First-principles data

1. Ta3Ni2 in I4/mmm: HSE06 calculated energy gap 0.00 eV
2. SrGeF in R-3m: PBEsol E_f -2.21 eV per atom
3. SnTiS4 in P3m1, -1% (0001) biaxial strain: r2SCAN+D3(BJ) average volume per atom 21.0 Å³ per atom
4. Sb2SO6 in C2/c, -1.5% (010) biaxial strain: PBEsol average volume per atom 13.2 Å³ per atom
5. AuAg in Pmma: LAK density of states within about 0.2 eV of the Fermi energy 0.230 states/eV per atom, mean magnitude of the group velocity on the Fermi surface 13.01 10⁵ m/s
6. scandium(III) oxide (Sc2O3) in P6_3/mmc: HSE06 (remark: without LO-TO splitting) highest optical phonon frequency at Γ 681 1/cm; vs measured: Sc2O3 (Ia-3): highest zone-centre phonon = 669 cm⁻¹ (powder, Raman)
7. CuScGeS4 in I-4: PBEsol Debye characteristic temperature from elastic data 212.5 K
8. YPd3P in I4mm: r²SCAN average volume per atom 17.3 Å³ per atom
9. PdPtAl2 in P4/mmm: SCAN E_f -1.13 eV per atom
10. AlZnMgCa in F-43m, at 6 GPa: LAK average volume per atom 19.4 Å³ per atom
11. MgPb2S2Se in I4/mmm: PET-MAD-S 1.6 (machine-learned potential) E_f -0.94 eV per atom
12. Tl3AgAs2Se2 in P-4m2: LDA calculated energy gap 0.00 eV
13. Nb2HfSe6 in P-31m: HSE06+D3(BJ) bulk modulus 53 GPa
14. In5GaAs2Bi4 in C2, same cell size and shape as In5GaAs2Sb4: GAM calculated energy gap 0.00 eV
15. Al2SrGe2O8 in P-3: r²SCAN (remark: doubtful: two programs disagree under PBEsol) lattice thermal conductivity at room temperature, averaged over x, y and z 4.626 W m-1 K-1, κ_L perpendicular to c at room temperature 4.996 W m-1 K-1, κ_L,c(300 K) 3.885 W m-1 K-1, direction-averaged lattice contribution to the thermal conductivity at room temperature with every element isotopically pure 4.652 W m-1 K-1
16. Co2Ge2Si in P-3m1: r²SCAN ρ_0 × λ (∥ c) 17.33 10⁻¹⁶ Ω m²
17. Ti2CSi in Pmc2_1: r²SCAN density of states within about 0.2 eV of the Fermi energy 0.229 states/eV per atom
18. Cd3CoFe2Rh3Sc3 in Imm2: optB86b-vdW (remark: doubtful: it includes the strain energy of another functional's geometry) formation energy referenced to the F-43m phases of ScRhFeCd and ScRhCoCd -6.130 meV/atom
19. ZrSiC2 in P3m1, (0001) in-plane biaxial strain of +2.4%, no out-of-plane cell relaxation: GW (G₀W₀@r2SCAN) calculated smallest valence-to-conduction band gap at the same k-point 1.466 eV
20. SnBa4GeSeS7 in P1: HISS formation energy referenced to the P1 phases of Ba4Sn2SeS7 and Ba4Ge2SeS7 7.818 meV/atom
21. Sr3Bi2O8 in R-3m: MS-B86bl effective mass of electrons 0.32 m_0
22. PdLaGe2Si in I4mm, +1% (100) biaxial strain: HSE06 calculated energy gap 0.00 eV
23. GaMgNiRu in F-43m, same cell size and shape as RuNiZnGa: HSE06 calculated energy gap 0.00 eV
24. GaCuNi2 in P4/mmm: optB88-vdW density of states within about 0.2 eV of the Fermi energy 0.318 states/eV per atom